Calculated properties

Mn2FeAl3 in P4/mmm, (101) surface, 10.8 Å film by v2-sregTM → computed band gap 0.00 eV
β-PtO2 in Pnnm, (100) surface, 8.9 Å film by HISS → computed band gap 1.00 eV [expt.: PtO2 (P-3m1): band gap = 1.3 eV (film, optical)]